Crystal & Space group & Case & Method & Remark & Result & measured \\
\hline
trigonal PbSn$_{2}$Te$_{3}$ (lead tin telluride) & P$\bar{3}$m1 & - & vdW-DF2 & - & ΔH$_{f}$ -0.39 eV atom⁻¹ & - \\
orthorhombic ordered Sn$_{0.25}$Ge$_{0.5}$Si$_{0.25}$C & Aem2 & - & PBEsol & - & ΔE relative to the I$\bar{4}$ configuration 5.261 meV atom⁻¹ & - \\
trigonal SrMgCu$_{2}$As$_{2}$ (strontium magnesium copper arsenide) & P$\bar{3}$m1 & - & rMS-RPBEl & - & volume per atom 19.5 Å³/atom & - \\
Cd4STe3 & P-43m & on the lattice of Hg4STe3 & HSE06 & - & average electron effective mass 0.11 m_0 & - \\
rhombohedral ZnAl$_{4}$As$_{4}$S & R3m & - & PBEsol & without LO-TO splitting & highest optical phonon frequency at Γ 442 cm-1 & - \\
orthorhombic intermetallic MnCo$_{4}$Al$_{2}$Cd & Pmmm & with the lattice vectors of MnCo$_{4}$Al$_{2}$In & r²SCAN & - & mean nearest-neighbour (NN) spacing 2.470 Å; average distance from the Cd site to its 14 nearest neighbors 2.746 Å & - \\
orthorhombic intermetallic MnPt$_{7}$ & Cmmm & - & WC & doubtful: it includes the strain energy of another functional's geometry & ΔH$_{f}$ -0.14 eV atom⁻¹ & - \\
PdAuSn & F-43m & - & HSE06 & doubtful: it includes the strain energy of another functional's geometry & ΔH$_{f}$ -0.18 eV atom⁻¹ & - \\
L12 FePd3 & Pm-3m & spins alternating (001) planes & MS1 & - & near-Fermi-level density of states (DOS, window half-width ≈ 0.4 eV) 0.840 states/eV per atom; largest on-site spin moment 3.541 μ_B; relative energy vs. the run started from ferromagnetic order 63.18 meV per Fe atom & FePd3 (Pm-3m): ordered moment 3 μB (for Fe, neutron diffraction) \\
monoclinic Ca$_{3}$MgSi$_{6}$ (calcium magnesium silicide) & Pm & - & HSE06 & - & near-Fermi-level density of states (DOS, window half-width ≈ 0.2 eV) 0.101 states/eV per atom & - \\
Ni2Cu7 & Immm & on the lattice of Ag2Cu7 & r²SCAN & - & near-Fermi-level density of states (DOS, window half-width ≈ 0.2 eV) 0.540 states/eV per atom; spin polarization P close to the Fermi level -42.45 %; largest on-site spin moment 0.678 μ_B & - \\
tetragonal intermetallic Pt$_{2}$PdFe$_{9}$ & P4/mmm & - & TM & - & magnetization M 2.10 μ_B/atom & - \\